We ran HSE06@PBE on Mg2GeSiN4 [Pc] and found that its computed band gap is 5.0 eV.

When Ge3Si7 [R3m] (at 1.5 GPa) is calculated with PBE, the computed smallest direct gap is 0.907 eV.

When C15 CaAl2 [Fd-3m] is calculated with WC, the density of states within about 0.2 eV of the Fermi level is 0.478 states/eV per atom.

When rutile titanium dioxide [P4_2/mnm] is calculated with PBEsol, the volume is 10 Å³ per atom. When TiO2 (P42/mnm) is measured, the volume is 10.39 Å³/atom (diffraction).

We ran GLLB-SC on Ga3AlAs4 [I-42m] ((100) in-plane biaxial strain of +1%) and found that its computed smallest direct gap is 1.343 eV. When Ga0.75Al0.25As (alloy, F-43m) is measured, the band gap is 1.81 eV (film, 300 K, direct, reflectivity).

We ran PBEsol on rutile manganese(II) fluoride (remark: not the ground state; doubtful) and found that its lowest optical phonon at the zone centre (negative if imaginary) is 72.14 cm⁻¹.

When SnGe2STe2 [Cm] (uniaxial strain ε = -1% along [010]) is calculated with PBE, the volume is 28 Å³ per atom.

When cubic potassium cadmium fluoride (6 GPa) is calculated with LDA (remark: doubtful), the hole mass (harmonic mean over directions) is 0.878 m_e.